crystal & space group & case & functional & cell volume per atom [Å^3/atom] & experimental value \\
\hline
InGa3PSb2As & Pmm2, no. 25 & under uniaxial strain of -3% in the [001] direction & LDA & 25.2 & - \\
rutile-type ZrO2 & - & (001) biaxial strain, ε = +3% & r2SCAN & 13.4 & unstrained ZrO2 (P21/c): volume = 11.72 Å³/atom (diffraction) \\